First-principles data

At the hybrid DFT (HSE06) level, AuRbSeO2 in C2/c, monoclinic shows a theoretical smallest valence-to-conduction band gap at the same k-point of 2.556 eV.
According to rMGGAC, MgGa2Se4 (magnesium gallium selenide) in P-42m, tetragonal (remark: doubtful: the run may have ended in a false, metastable or unconverged electronic or spin state) has a theoretical smallest valence-to-conduction band gap at the same k-point of 2.748 eV. As measured, MgGa2Se4 (defect chalcopyrite-like, tetragonal, I-4) has a band gap of 2.96 eV (powder, 300 K, UV-Vis-NIR diffuse reflectance).
At the WC level, HfZnN2 in I-42d, tetragonal (biaxially strained by +2.4% in the (001) plane) shows a theoretical smallest valence-to-conduction band gap at the same k-point of 2.704 eV.
According to mBJ, CuAgGa2S2Se2 in P1 has a theoretical smallest valence-to-conduction band gap at the same k-point of 1.362 eV.
According to HSE03, ordered Sn0.125Si0.875 in I-42m, tetragonal has a theoretical smallest valence-to-conduction band gap at the same k-point of 1.032 eV.
According to GW (G0W0@r2SCAN), ordered In0.8Al0.2As in I-4m2, tetragonal (keeping the In4AlP5 lattice) has a theoretical smallest valence-to-conduction band gap at the same k-point of 1.452 eV.
At the hybrid DFT (HSE06) level, wurtzite SiGe in P63mc (+1.2% biaxial strain in the (0001) plane) shows a theoretical smallest valence-to-conduction band gap at the same k-point of 0.916 eV.
At the r2SCAN+D3(BJ) level, CdSbI in P2_1/m, monoclinic shows a theoretical smallest valence-to-conduction band gap at the same k-point of 0.382 eV.
According to DSH, NaK3Se4O10 in Pm, monoclinic has a theoretical smallest valence-to-conduction band gap at the same k-point of 4.689 eV.
At the DFT (PBEsol) level, AgMn2InTe4 in I-42m (+1.5% biaxial strain in the (001) plane) shows a theoretical smallest valence-to-conduction band gap at the same k-point of 1.050 eV.
At the M08-SO level, AlInS3 in R3m, rhombohedral shows a theoretical smallest valence-to-conduction band gap at the same k-point of 5.107 eV.
According to rVV10, SnMgSe2 in P63mc (+1.6% uniaxial strain along [1-100]) has a theoretical smallest valence-to-conduction band gap at the same k-point of 1.395 eV.